[SCAN] W3Mo5 (P2/m): theoretical VBM–CBM gap = 0.00 eV
[PBEsol] MnSnTa2O8 (C2/m), spins alternating (010) planes: net spin moment = 0.00 Bohr magnetons per atom
[PBEsol] ThGeS (I4/mmm): ΔE_f = -1.49 eV per atom
[MACE-MPA-0+D3(BJ) (machine-learned potential)] SnSSe (P21/m), +1.6% isotropic strain within the (100) plane: average volume per atom = 24.3 Å³/atom
[PBEsol] gold cadmium manganese chloride (Au2CdMnCl6) (R3): net spin moment = 0.50 Bohr magnetons per atom
[mBJ] lithium aluminum diselenide (R-3m): hole effective mass (harmonic mean over directions) = 0.547 m₀
[PBE] Bi2ScSbSe2Te4, sheet, +3% biaxial strain in its plane: electron effective mass = 0.20 m₀
[PBEsol+U] sodium ferrite (C2/m), -1% isotropic strain within the (001) plane: net spin moment = 0.00 Bohr magnetons per atom [lab value: unstrained NaFeO2 (R-3m): saturation moment per atom 1.25 μB (in a saturating field, pulsed-field magnetization to 25 T)]
[HSE06@PBE] zinc blende ZnSe (F-43m), -0.75% isotropic strain within the (110) plane: theoretical minimum direct band gap = 2.378 eV [lab value: unstrained ZnSe (F-43m): band gap 2.82 eV]
[EAM (force field)] Pd-Ni compound PdNi2 (P-3m1): c44 = 47.00 GPa, Hill-averaged Poisson ratio = 0.336, polycrystalline longitudinal elastic wave velocity v_l = 4.660 km/s, S-wave velocity of the polycrystalline material = 2.318 km/s, θ_D from elastic constants = 333.9 K
[MACE-MPA-0 (machine-learned potential)] gallium aluminum sulfide (GaAlS3) (R-3): average volume per atom = 18.3 Å³/atom
[vdW-DF-cx] tantalum tungsten molybdenum phosphide (TaWMoP3) (Cm): DOS within ~0.2 eV of E_F = 0.496 states/eV per atom
[PBEsol] RbBe2BO3F2 (R32), -1.2% isotropic strain within the (0001) plane: average volume per atom = 12.5 Å³/atom [lab value: unstrained RbBe2BO3F2 (R32): volume 12.53 Å³/atom (293 K, diffraction)]
[PBE] Mg2CdZnS4 (I-42m), -1.2% biaxial strain in the (001) plane: theoretical VBM–CBM gap = 2.29 eV
[PBE] zirconium niobium nitride (ZrNb3N4) (R-3m): ΔE_f = -1.19 eV per atom
[PET-MAD-S 1.6 (machine-learned potential)] yttrium gallium nitride (YGaN2) (R-3m): average volume per atom = 11.9 Å³/atom
[PBE] AuIn2 (R3m), +0.75% uniaxial strain along [0001]: average volume per atom = 25.2 Å³/atom [lab value: unstrained AuIn2 (Fm-3m): volume 22.91 Å³/atom (diffraction)]
[PBE] L12 TiPd3 (Pm-3m): ⟨v_F⟩ = 2.516 10⁵ m/s
[HSE06] cesium manganese bromide (Cs3MnBr5) (I4/mcm): largest local spin magnetic moment μ_spin = 4.493 μB
[PBEsol] zirconium oxide (Pca21): theoretical minimum direct band gap = 3.954 eV [lab value: ZrO2 (monoclinic, P21/c): smallest direct gap 5.3 eV (electron energy loss spectroscopy)]
[rSCAN] copper indium aluminum oxide (Cu2InAlO4) (P-3m1): average volume per atom = 11.8 Å³/atom
[PBE] CoAgSi2As2 (R3m): theoretical VBM–CBM gap = 0.00 eV
[rev-vdW-DF2] ordered MnS0.5Se0.5 (P4mm): ρ = 5.276 g cm⁻³, average nearest-neighbor distance = 2.272 angstrom, unit-cell parameter a = 3.533 angstrom, length of lattice vector c = 5.572 angstrom, average distance from the Mn site to its 8 nearest neighbors = 2.401 angstrom
[PBE+D3(BJ)] ordered SnS1.75Se0.25 (Cm), -3% isotropic strain within the (100) plane: electron effective mass = 0.37 m₀
[r2SCAN] bcc indium metal: DOS within ~0.2 eV of E_F = 0.455 states/eV per atom, ⟨v_F⟩ = 15.63 10⁵ m/s, c11 = 38.08 GPa, c12 = 45.05 GPa, c44 = 6.25 GPa
[PBE0@PBE] ordered WSe1.75Te0.25 (P3m1), -3% isotropic strain within the (0001) plane: theoretical VBM–CBM gap = 1.84 eV
[WC] LuScSi2O7 (C2): hole effective mass (harmonic mean over directions) = 3.008 m₀
[GW (G0W0@PBE)] ordered GaSe0.75S0.25 (P3m1): theoretical minimum direct band gap = 1.924 eV
[GFN1-xTB (tight binding)] indium aluminum phosphide (In5AlP6) (P3m1): bulk modulus K = 68 GPa
[PBE] ordered Sc0.5In0.5N (P-3m1), -1.2% uniaxial strain parallel to [0001] (remark: without LO-TO splitting): highest Γ-point phonon frequency = 610 cm⁻¹
[RPBE] lead monoselenide, freestanding sheet: CBM depth below vacuum = 3.08 eV
[LDA] NbTiV2O8 (Imm2): net spin moment = 0.24 Bohr magnetons per atom